* Cu3N (space group Pm-3m): r²SCAN theoretical least direct gap 0.80 eV; vs expt.: Cu3N (cubic anti-ReO3, Pm-3m): smallest direct gap = 1.68 eV (film, 300 K, FTIR transmission and reflection)
* BaSO4 (space group Pnma): PET-OMat, Reuss's bound at 300 K, on a structure that the potential relaxed and DFT didn't bulk modulus 44 GPa; vs expt.: bulk modulus = 54.5 GPa (barite, isotropic polycrystal average)
* Cs$_{2}$W$_{3}$O$_{12}$Te (space group P6$_{3}$): HSEsol theoretical band gap 4.1 eV
* L21 InMnNi$_{2}$: revPBE+D3 (remark: D3 may have made this false) volume 13 Å³/atom; vs expt.: volume = 14.01 Å³/atom (diffraction)
* BaAl4Se7 (space group Pc): AM05 lattice constant a 7.662 Å, lattice constant b 6.565 Å, lattice constant c 14.800 Å, cell angle β 121.06 degrees
* barium manganese arsenide (space group I4/mmm): rev-vdW-DF2 (remark: in its own antiferromagnetic order) net moment 0.0 μB/atom
* mullite-type Mn$_{2}$BiO$_{5}$: MS2 lattice constant a 7.499 Å, lattice constant b 8.551 Å, lattice constant c 5.717 Å; vs expt.: a = 7.54, b = 8.534, c = 5.766 Å (diffraction, on the paper's own axes)
* Sn$_{3}$Ce (space group Pm-3m): r2SCANh volume 27 Å³/atom; vs expt.: volume = 26.14 Å³/atom (diffraction)
* scheelite-type PbWO4 (space group I41/a): AM05 bulk modulus 68 GPa; vs expt.: bulk modulus = 64 GPa (scheelite type, 298 K, K' fixed at 4)
* ScSI (space group Pmmn): BLYP (remark: it relaxed far from the starting structure) volume 52 Å³/atom
* silver niobate (space group Pbcm), using the r²SCAN-relaxed structure: LC-ωPBE theoretical band gap 8.4 eV; vs expt.: band gap = 2.8 eV (polycrystal, UV-vis absorption)
* V$_{2}$FeO$_{4}$ (space group Fd-3m): revPBE bulk modulus 172 GPa
* vacancy-ordered double perovskite cesium tellurium iodide, geometry from r2SCAN plus rVV10 nonlocal correlation: r2SCAN+rVV10 with independent particles and HSE06's gap, where absorption reaches 1 per μm (remark: by direct transitions alone, 0.36 eV above the indirect gap) theoretical optical gap 2.13 eV; vs expt.: optical gap = 1.52 eV (optical)
* ilmenite sodium bismuthate: HSE06+D3 theoretical least direct gap 3.01 eV
* euclase (BeAlSiO$_{5}$H): PBE isotropic shear modulus 90.5 GPa, isotropic Young's modulus 224 GPa, isotropic Poisson's ratio 0.239, elastic constant C11 263 GPa, elastic constant C12 78.6 GPa, elastic constant C13 94.8 GPa
* lithium gallate (space group Pna2$_{1}$), using the r²SCAN-relaxed structure: DD-RSH-CAM with spin-orbit coupling theoretical least direct gap 7.16 eV; vs expt.: band gap = 5.6 eV (powder, optical band gap)
* CsInTe2 (space group C2/c): HSE06, corrected for spin-orbit coupling theoretical band gap 2.0 eV; vs expt.: CsInTe2 (I4/mcm): band gap = 2.16 eV
* Rb$_{4}$GeP$_{4}$Se$_{12}$ (space group Pca2$_{1}$): LDA lattice constant a 13.877 Å, lattice constant b 7.002 Å, lattice constant c 23.695 Å; vs expt.: a = 14.188, b = 7.357, c = 24.291 Å (293 K, diffraction, on the paper's own axes)
* titanium silicon carbide (space group P6$_{3}$/mmc): revPBE net moment 0.0 μB/atom
* rock-salt RbI (space group Fm-3m): r2SCAN+rVV10 TO phonon at Γ 82.1 cm⁻¹; vs expt.: zone-centre TO phonon = 75.4 cm⁻¹
* SnVRh$_{2}$ (space group I4/mmm): r2SCAN+D3 spin moment of V 1.75 μB
* Pb4(BO3)2(SO4) (space group P21/c): AM05 theoretical least direct gap 3.14 eV; vs expt.: band gap = 4.03 eV (monoclinic)
* alpha-zinc silicate: vdW-DF-cx lattice constant a 13.984 Å, lattice constant c 9.314 Å; vs expt.: a = 13.96, c = 9.34 Å (willemite)
* K2O2 (space group Cmce): r2SCAN+D3 volume 18 Å³/atom; vs expt.: volume = 19.10 Å³/atom (diffraction)